C18H18N8NiO2 (P-1): calculated and measured properties

### Volume
| source | value | notes |
|---|---|---|
| r2SCAN+rVV10 | 9.62 Å³/atom | calculated |
| expt. | 10.50 Å³/atom | 298 K, diffraction |